Simulation summary

DFT-r2SCAN run on SrRhIrSi₂ (space group I4̄m2, tetragonal) finished: cell volume per atom = 17.9 A^3/atom
r²SCAN+rVV10 run on Li₂CdSnSe₄ (space group Pna2₁, orthorhombic) finished: cell volume per atom = 26.0 A^3/atom [expt.: volume 25.80 Å³/atom (293 K, diffraction)]
DFT-r2SCAN run on CaYGaGe (space group Amm2, orthorhombic) finished: cell volume per atom = 24.1 A^3/atom
DFT-r2SCAN run on SrLa₂Co (space group P3̄m1, trigonal) finished: cell volume per atom = 36.6 A^3/atom
DFT-r2SCAN run on Zr3Tc2Au (space group P4/mmm) finished: cell volume per atom = 18.4 A^3/atom
DFT-r2SCAN run on Sr₂Ir₂GaSn₃ (space group Cm, monoclinic) finished: cell volume per atom = 23.7 A^3/atom
r²SCAN+rVV10 run on FrTl₂IF₂ (space group P2₁/m, monoclinic) finished: cell volume per atom = 31.0 A^3/atom
r²SCAN+rVV10 run on LiGaThCl₆ (space group P3̄1c, trigonal) finished: cell volume per atom = 28.0 A^3/atom
r²SCAN+rVV10 run on TlBr₂ (space group Pnna, orthorhombic) finished: cell volume per atom = 35.2 A^3/atom [expt.: volume 36.14 Å³/atom (diffraction)]
r²SCAN+rVV10 run on K₂CaI₄ (space group Pbam, orthorhombic) finished: cell volume per atom = 41.9 A^3/atom
r²SCAN+rVV10 run on Cs3NaPu2Br9 (space group P-3m1) finished: cell volume per atom = 37.9 A^3/atom
r²SCAN+U+rVV10 run on MnAuCl₄ (space group C2/c, monoclinic) finished: cell volume per atom = 28.2 A^3/atom
DFT-r2SCAN run on FeRh₁₂Pt₃ (space group P4/mmm, tetragonal) finished: cell volume per atom = 13.9 A^3/atom
DFT-r2SCAN run on BaZnInSn₂ (space group I4̄m2, tetragonal) finished: cell volume per atom = 29.1 A^3/atom
DFT-r2SCAN run on VRhPt₂ (space group Ama2, orthorhombic) finished: cell volume per atom = 14.3 A^3/atom
r²SCAN+U run on RbTlNpF₆ (space group P3̄1c, trigonal) finished: cell volume per atom = 21.0 A^3/atom